Calculated properties

HSE06 hybrid DFT gives substitutional lutetium on the strontium site (LuSr) (9-fold site) in orthorhombic Sr2BN2F (Pnma) (1 in 16) a calculated largest eigenvalue gap in the neighborhood of the Fermi level of 3.574 eV and a calculated occupied-unoccupied gap of 0.000 eV. EV93 predicts that ScTiCu4In2 (P4/mmm) has a calculated VBM–CBM gap of 0.00 eV. GAM gives substitutional hafnium on the niobium site (HfNb) (14-fold site) in trigonal MoW7Nb2Ta2 (P3m1) (1 in 6) a ΔE_sub of 0.74 eV. PET-MAD-S 1.6 (machine-learned potential) predicts that a monoclinic Si2CGe(010) slab (Cm) (5.0 Å film) has a γ_surf of 1.33 J/m2. DD-r²SCANH gives substitutional calcium on the strontium site (CaSr) in scheelite-type MoSrO4 (I41/a) (1 in 8) a calculated largest eigenvalue gap in the neighborhood of the Fermi level of 6.583 eV and a calculated occupied-unoccupied gap of 6.583 eV. HISS gives a hexagonal Na3Ba3PBi2(10-10) slab (P-62m) (14.5 Å film) a calculated VBM–CBM gap of 0.88 eV. GW (G0W0@PBEsol) predicts that monoclinic Ti4N4SO (Cm) has a calculated VBM–CBM gap of 3.26 eV. DFT (PBEsol) gives substitutional cadmium on the thallium site (CdTl) in monoclinic TlSbP2S6 (P21) (1 in 4) (remark: doubtful) a calculated largest eigenvalue gap in the neighborhood of the Fermi level of 1.176 eV. In the lab, undoped TlSbP2S6 (P21) shows a band gap of 2.34 eV (powder, diffuse reflectance). HSE12 gives a tetragonal AlIn2N3(100) slab (I-4m2) (10.1 Å film) an E_vac − E_CBM of 4.08 eV. r²SCAN+rVV10 gives neutral aluminum on the titanium site (AlTi) (site 1 of 2) in hexagonal AlTi4GeC2 (P-6m2) (32-atom cell) a near-Fermi-level density of states (DOS, window half-width ≈ 0.4 eV) of 0.366 states/eV per atom. HSE06 hybrid DFT predicts that the (11-20) surface of PdAu2 (R-3m) (5.7 Å film) (remark: doubtful: it includes the strain energy of another functional's geometry) has a γ_surf of 1.22 J/m2. r²SCAN+rVV10 gives famatinite Cu3SbS4 (I-42m) a near-Fermi-level density of states (DOS, window half-width ≈ 0.4 eV) of 0.228 states/eV per atom.